MgCdSi2P4 [I-4], -1.2% biaxial strain in the (001) plane
functional: HSE06
calculated minimum direct band gap: 2.235 eV
total energy per atom referenced to zero strain: 1.949 meV atom⁻¹
⟨σ∥⟩ (tension positive): -1.256 GPa

barium gold tin sulfide (BaAu₂SnS₄) [I222]
functional: HSE06
calculated minimum direct band gap: 2.280 eV
directionally averaged hole effective mass (harmonic mean): 0.598 m₀

hexagonal perovskite CsMgCl₃
functional: PBEsol
calculated minimum direct band gap: 5.223 eV
expt.: band gap = 8.5 eV

Sn₃GeTe₄ [Pm]
functional: HSE06
calculated minimum direct band gap: 0.903 eV

Sn₂GeSi [R3m], -3% biaxial strain in the (0001) plane
functional: r2SCANh
remark: doubtful
calculated minimum direct band gap: 0.707 eV

thallium zirconium fluoride (Tl₂ZrF₆) [P-3m1], +3% biaxial strain in the (0001) plane, other dimensions held
functional: HISS
calculated minimum direct band gap: 6.745 eV

GaAl2As3 [P3m1], -2% biaxial strain in the (10-10) plane
functional: TASK
calculated minimum direct band gap: 2.176 eV

Sr₄Sb₂O [I4mm]
functional: HSE06
calculated minimum direct band gap: 1.708 eV

CdBe₃S₃Se [Pmm2], -1.5% uniaxial strain along [100]
functional: DD-RSH-CAM
calculated minimum direct band gap: 4.259 eV

Ga₃AlPAs₃ [Amm2], +1.5% biaxial strain in the (001) plane, other dimensions held
functional: DD-PBE0
calculated minimum direct band gap: 1.215 eV

PbHg2TeSSe [P21], on the lattice of CdHg2TeSSe
functional: WC
calculated minimum direct band gap: 1.147 eV

In₂PbBr₂I₂ [C2/m]
functional: DD-RSH-CAM
calculated minimum direct band gap: 2.178 eV

barium zinc oxide (Ba₂ZnO₃) [Immm], on the lattice of Sr2ZnO3
functional: HSE06
calculated minimum direct band gap: 1.673 eV

RaB₂H₆ [R3m]
functional: N12
calculated minimum direct band gap: 4.096 eV

C₅Si₃ [Pm]
functional: HSE06
calculated minimum direct band gap: 2.923 eV

lithium magnesium bromide (Li₂MgBr₄) [Cmmm], +0.75% shear strain between [100] and [001]
functional: HSE06
calculated minimum direct band gap: 5.827 eV
total energy per atom referenced to zero strain: 0.037 meV atom⁻¹
shear stress τ: 0.066 GPa

mercury fluoride (HgF) [I4/mmm]
functional: B1WC
calculated minimum direct band gap: 3.579 eV

lithium scandium niobium oxide (LiSc₂NbO₆) [R3], +3% biaxial strain in the (0001) plane
functional: r2SCAN+rVV10
calculated minimum direct band gap: 4.249 eV

MgV2O6 [C2/m]
functional: rev-vdW-DF2
calculated minimum direct band gap: 2.807 eV

calcium platinum oxide (Ca₃PtO₄) [I4/mmm]
functional: DD-r2SCANH
calculated minimum direct band gap: 4.574 eV

cesium lead bromide (Cs₂PbBr₄) [C2/m], +1% biaxial strain in the (010) plane
functional: DD-RSH-CAM
calculated minimum direct band gap: 5.225 eV

InAl₃P₂As₂ [Cmm2], on the lattice of InAl3P2Sb2
functional: GW (G₀W₀@HSE06)
calculated minimum direct band gap: 1.897 eV

CSe₂ [Cmce], at 4.5 GPa
functional: PBEsol+D3(BJ)
calculated minimum direct band gap: 0.971 eV

SrPbLaTaO6 [Cm], on the lattice of BaSrLaTaO6
functional: DD-PBE0
calculated minimum direct band gap: 4.981 eV